{"formula": "Fe3Co2Pd", "sg": "P4/mmm", "xc": "PBEsol", "lattice parameter a [angstrom]": 2.721, "lattice parameter c [angstrom]": 19.00}
{"formula": "W3ReSSe7", "sg": "P1", "case": "Mo_{W} defect (next to 2 S and 4 Se), 1 in every 6 substituted", "xc": "r²SCAN+D3(BJ)", "remark": "doubtful: the cells may differ in a second way, such as a distortion that only some of them made, so their differences needn't come from the stated change", "lattice parameter a [angstrom]": 3.270, "unit-cell edge length b [angstrom]": 5.666, "lattice parameter c [angstrom]": 13.48, "relative change in volume per atom [%]": 0.196}
{"formula": "YScMn2CSi2", "sg": "Cm", "case": "substitutional vanadium impurity at the Mn site (site 1 of 2), 1 in every 8 substituted", "xc": "r2SCAN", "lattice parameter a [angstrom]": 10.47, "unit-cell edge length b [angstrom]": 3.734, "lattice parameter c [angstrom]": 6.792, "mean dopant–nearest-neighbour distance [angstrom]": 1.882, "relative change in volume per atom [%]": 1.248}
{"formula": "AgCu2MnSe4", "sg": "I-42m", "case": "Ni_{Mn} defect, 1 in every 4 substituted", "xc": "r2SCAN", "lattice parameter a [angstrom]": 5.645, "lattice parameter c [angstrom]": 11.05, "mean distance between the dopant and its 4 nearest neighbours [angstrom]": 2.284, "relative change in volume per atom [%]": -1.290}
{"formula": "SmCoSi3", "sg": "Fmm2", "xc": "PBEsol", "lattice parameter a [angstrom]": 5.709, "unit-cell edge length b [angstrom]": 5.719, "lattice parameter c [angstrom]": 9.539}
{"formula": "Pt3CuAl8", "sg": "C2/m", "xc": "PBEsol", "lattice parameter a [angstrom]": 7.183, "unit-cell edge length b [angstrom]": 4.138, "lattice parameter c [angstrom]": 13.76}
{"formula": "FrRbSb3", "sg": "Fmmm", "xc": "r2SCAN", "lattice parameter a [angstrom]": 9.607, "unit-cell edge length b [angstrom]": 11.24, "lattice parameter c [angstrom]": 17.85}
{"formula": "beta1-Cu3Al", "sg": "Fm-3m", "case": "Si substituting for Al, 1 in 8", "xc": "r2SCAN", "lattice parameter a [angstrom]": 5.774, "mean distance between the dopant and its 8 nearest neighbours [angstrom]": 2.442, "relative change in volume per atom [%]": -0.401}
{"formula": "ZrNi12", "sg": "C2/m", "case": "Cu substituting for Ni (12-fold site), 1 in 24", "xc": "r2SCAN", "lattice parameter a [angstrom]": 9.275, "unit-cell edge length b [angstrom]": 8.021, "lattice parameter c [angstrom]": 4.634, "mean distance between the dopant and its 12 nearest neighbours [angstrom]": 2.542, "relative change in volume per atom [%]": 0.338}
{"formula": "In3Ga3B2As8", "sg": "Pm", "case": "Pb substituting for In (site 2 of 3), 1 in 6", "xc": "r2SCAN", "lattice parameter a [angstrom]": 6.972, "unit-cell edge length b [angstrom]": 3.968, "lattice parameter c [angstrom]": 13.20, "mean distance between the dopant and its 4 nearest neighbours [angstrom]": 2.725, "relative change in volume per atom [%]": 1.294}
{"formula": "ordered Ba0.25Ca0.75Se", "sg": "P4/mmm", "xc": "r2SCAN", "lattice parameter a [angstrom]": 4.371, "lattice parameter c [angstrom]": 12.23}
{"formula": "LaGaSe2", "sg": "Pm", "case": "Te_{Se} defect (next to 1 Ga), 4.17% Te substitution", "xc": "HSE06", "lattice parameter a [angstrom]": 4.225, "unit-cell edge length b [angstrom]": 4.277, "lattice parameter c [angstrom]": 5.886, "mean dopant–nearest-neighbour distance [angstrom]": 2.628, "relative change in volume per atom [%]": 0.960}
{"formula": "ordered Hg0.25Zn0.75Se", "sg": "Cm", "xc": "r2SCAN", "lattice parameter a [angstrom]": 13.59, "unit-cell edge length b [angstrom]": 4.079, "lattice parameter c [angstrom]": 14.23, "β (conventional cell) [deg]": 99.77}
{"formula": "Ga2Te5", "sg": "I4/m", "case": "substitutional vanadium impurity at the Ga site, 1 in every 8 substituted", "xc": "HSE06", "lattice parameter a [angstrom]": 8.124, "lattice parameter c [angstrom]": 6.929, "mean distance between the dopant and its 4 nearest neighbours [angstrom]": 2.675, "relative change in volume per atom [%]": 0.157}
{"formula": "Ta3B2", "sg": "P4/mbm", "xc": "r2SCAN", "lattice parameter a [angstrom]": 6.183, "lattice parameter c [angstrom]": 3.286, "lab value": "a = 6.184, c = 3.286 Å (tetragonal, U3Si2 type)"}
{"formula": "SrZn3", "sg": "C2/m", "xc": "r2SCAN", "lattice parameter a [angstrom]": 9.819, "unit-cell edge length b [angstrom]": 5.647, "lattice parameter c [angstrom]": 9.353}
{"formula": "Au3Cu", "sg": "Pm-3m", "case": "Pd substituting for Cu, 25% Pd", "xc": "r2SCAN", "lattice parameter a [angstrom]": 4.027, "mean distance between the dopant and its 12 nearest neighbours [angstrom]": 2.870, "relative change in volume per atom [%]": 1.201}
{"formula": "hexagonal GaTe", "sg": "P63/mmc", "case": "S substituting for Te, 1 in 16", "xc": "r²SCAN+D3(BJ)", "lattice parameter a [angstrom]": 4.040, "mean distance between the dopant and its 3 nearest neighbours [angstrom]": 2.404, "relative change in volume per atom [%]": -1.645}
{"formula": "K2CdSnS4", "sg": "C2", "case": "I_{S} defect (site 2 of 2), 6.25% I substitution", "xc": "HSE06", "lattice parameter a [angstrom]": 9.947, "unit-cell edge length b [angstrom]": 9.283, "lattice parameter c [angstrom]": 7.138, "mean distance between the dopant and its 2 nearest neighbours [angstrom]": 3.072, "relative change in volume per atom [%]": 3.298}
{"formula": "AlPS3Se", "sg": "P1", "case": "Hg_{Al} defect, 1 in every 6 substituted", "xc": "r2SCAN", "lattice parameter a [angstrom]": 5.646, "unit-cell edge length b [angstrom]": 5.755, "lattice parameter c [angstrom]": 5.950, "mean distance between the dopant and its 4 nearest neighbours [angstrom]": 2.563, "relative change in volume per atom [%]": 1.181}
{"formula": "Ta2O5", "sg": "Cmmm", "case": "Pd_{Ta} defect, 1 in every 8 substituted", "xc": "r2SCAN", "lattice parameter a [angstrom]": 3.859, "unit-cell edge length b [angstrom]": 12.93, "lattice parameter c [angstrom]": 3.848, "mean distance between the dopant and its 6 nearest neighbours [angstrom]": 1.963, "relative change in volume per atom [%]": -0.564}
{"formula": "ScRuGa5", "sg": "P4/mmm", "case": "Hf substituting for Sc, 1 in 4", "xc": "r2SCAN", "lattice parameter a [angstrom]": 4.201, "lattice parameter c [angstrom]": 6.668, "mean distance between the dopant and its 14 nearest neighbours [angstrom]": 2.974, "relative change in volume per atom [%]": -0.288}
{"formula": "Y2Mo2O7", "sg": "Fd-3m", "case": "Ca_{Y} defect, 1 in every 8 substituted", "xc": "r2SCAN", "lattice parameter a [angstrom]": 10.27, "mean distance between the dopant and its 8 nearest neighbours [angstrom]": 2.486, "relative change in volume per atom [%]": 0.100}
{"formula": "WRh3", "sg": "P6_3/mmc", "case": "Mg_{W} defect, 1 in every 6 substituted", "xc": "r2SCAN", "lattice parameter a [angstrom]": 5.455, "lattice parameter c [angstrom]": 4.362, "mean distance between the dopant and its 12 nearest neighbours [angstrom]": 2.741, "relative change in volume per atom [%]": 0.105}
{"formula": "CaFeO2Cl", "sg": "C2/m", "xc": "r2SCAN", "remark": "not the ground state", "lattice parameter a [angstrom]": 10.06, "unit-cell edge length b [angstrom]": 3.822, "lattice parameter c [angstrom]": 8.743, "lab value": "a = 9.999, b = 3.828, c = 8.712 Å (re-evaluation of earlier diffraction data in C2/m, on the paper's own axes)"}
{"formula": "delta-Al3Ni2", "sg": "P-3m1", "case": "Li substituting for Ni, 1 in 12", "xc": "r2SCAN", "lattice parameter a [angstrom]": 4.012, "lattice parameter c [angstrom]": 4.899, "mean distance between the dopant and its 11 nearest neighbours [angstrom]": 2.574, "relative change in volume per atom [%]": 1.079}
{"formula": "alpha-TiAu", "xc": "r2SCAN", "lattice parameter a [angstrom]": 3.325, "lattice parameter c [angstrom]": 6.087, "density ρ [g/cm^3]": 12.08, "mean distance to the closest neighbouring atom [angstrom]": 2.719, "shortest interatomic distance [angstrom]": 2.719, "lab value": "a = 3.33 Å (TiCu type (B11), room-temperature phase)"}
{"formula": "Ca5Mg4Al", "sg": "P4/mmm", "xc": "r2SCAN", "lattice parameter a [angstrom]": 3.901, "lattice parameter c [angstrom]": 19.74}
{"formula": "AgC2N2H4S", "sg": "P-1", "case": "P_{N} defect (2-fold site), 1 in every 12 substituted", "xc": "HSE06", "lattice parameter a [angstrom]": 6.164, "unit-cell edge length b [angstrom]": 7.008, "lattice parameter c [angstrom]": 7.436, "mean dopant–nearest-neighbour distance [angstrom]": 1.585, "relative change in volume per atom [%]": 5.695}
{"formula": "Mg3Cd2HgS6", "sg": "Cm", "xc": "r2SCAN", "lattice parameter a [angstrom]": 13.54, "unit-cell edge length b [angstrom]": 4.093, "lattice parameter c [angstrom]": 11.52}
{"formula": "Sc3CrS6", "sg": "R-3", "case": "Br_{S} defect, 16.7% Br substitution", "xc": "r2SCAN", "lattice parameter a [angstrom]": 6.479, "lattice parameter c [angstrom]": 18.21, "mean distance between the dopant and its 4 nearest neighbours [angstrom]": 2.870, "relative change in volume per atom [%]": 7.829}
{"formula": "zinc-blende GaSb", "sg": "F-43m", "case": "Pt substituting for Ga, 1 in 16", "xc": "r2SCAN", "lattice parameter a [angstrom]": 6.119, "mean distance between the dopant and its 4 nearest neighbours [angstrom]": 2.568, "relative change in volume per atom [%]": -0.524}